Simulation summary

monoclinic Sn$_{2}$PtS$_{3}$Se$_{3}$ in Cm, #8, neutral platinum vacancy, 36-atom cell, from the pure elements / SevenNet-l3i5 (machine-learned potential) (remark: doubtful: it includes the strain energy of another functional's geometry) / E$_{f}$ 3.93 eV
ilmenite-type LiNbO3 in R-3, neutral O vacancy, 40-atom cell / PBE0@PBE / calculated maximum bandgap in the neighbourhood of the Fermi energy 3.748 eV / calculated gap between the highest occupied and lowest unoccupied levels 2.628 eV [observed: undoped LiNbO3 (R3c): band gap 4.0 eV (approximate)]
rhombohedral Sb$_{2}$SeTe$_{2}$ in R3m, #160, two-dimensional (2D) nanosheet, 2 layers / PBE+D3(BJ) / average nearest-neighbour interatomic distance 2.967 Å / thickness between the outermost atoms 16.87 Å / mean interlayer spacing ⟨d⟩ 9.632 Å
rhombohedral InAlN$_{2}$ in R3m, #160, (11$\bar{2}$0) face, 5.0 Å film / PBE / calculated electronic band gap 0.46 eV [observed: Al0.5In0.5N (alloy, wurtzite, P63mc): optical gap 2.56 eV (film, sputtered on sapphire, degenerate n-type 10^20-10^21 cm-3, Burstein-Moss shifted)]
rhombohedral InAlSb$_{2}$ in R3m, #160, neutral indium vacancy, 28-atom cell, from the pure elements / PET-OMat-S (machine-learned potential) / E$_{f}$ 2.06 eV
tetragonal Cs$_{2}$Pb$_{2}$BrCl$_{5}$ in I4/mmm, #139 / PBEsol (remark: doubtful: the cell and its end members may not have kept one structure) / E$_{mix}$ (ref. CsPbBr$_{3}$ and CsPbCl$_{3}$, both Pm$\bar{3}$m) 1.405 meV per atom
monoclinic CdBiO$_{2}$Br in P2$_{1}$/m, #11 / PBE / calculated maximum bandgap in the neighbourhood of the Fermi energy 2.628 eV / calculated gap between the highest occupied and lowest unoccupied levels 2.628 eV [observed: CdBiO2Br (alloy, I4/mmm): band gap 2.76 eV (nanostructure, diffuse reflectance)]
trigonal Pt$_{2}$Al$_{3}$ in P$\bar{3}$m1, #164, (10$\bar{1}$0) face, 3.6 Å film / PBEsol / surface energy σ 2.12 J/m2
rhombohedral PbCdSSe in R3m, #160, (11$\bar{2}$0) face, 4.2 Å film / HSE06 / electron affinity 3.14 eV
hexagonal WSiC$_{2}$ in P6$_{3}$mc, #186 / PBE / electronic density of states near the Fermi level (within about 0.4 eV) 0.389 states/eV per atom
rhombohedral In in R$\bar{3}$m, #166, (10$\bar{1}$1) face, 14.4 Å film / RPBE (remark: doubtful) / electronic density of states near the Fermi level (within about 0.2 eV) 0.564 states/eV per atom
tetragonal HfZrTiN$_{3}$ in I4mm, #107 / WC / electronic density of states near the Fermi level (within about 0.4 eV) 0.356 states/eV per atom
orthorhombic WMoS$_{4}$ in Pmma, #51 / rev-vdW-DF2 / a-axis lattice constant 12.36 Å / lattice constant b 3.169 Å / c 5.490 Å / density 6.302 g/cm3 / average nearest-neighbour interatomic distance 2.411 Å / mean interlayer spacing ⟨d⟩ 6.179 Å
tetragonal Mg$_{3}$Zn$_{2}$S$_{5}$ in I4/mmm, #139, silver replacing magnesium (site 2 of 2), 6.67% Ag / PBEsol / calculated maximum bandgap in the neighbourhood of the Fermi energy 0.682 eV / calculated gap between the highest occupied and lowest unoccupied levels 0.000 eV
Co2Si-type Sr$_{2}$Ge, (110) face, 6.6 Å film / PBE / vacuum work function 2.77 eV
monoclinic VSeO$_{4}$ in P2$_{1}$/c, #14, neutral selenium vacancy, 48-atom cell, from the pure elements / optB88-vdW (remark: doubtful: it includes the strain energy of another functional's geometry) / E$_{f}$ -1.59 eV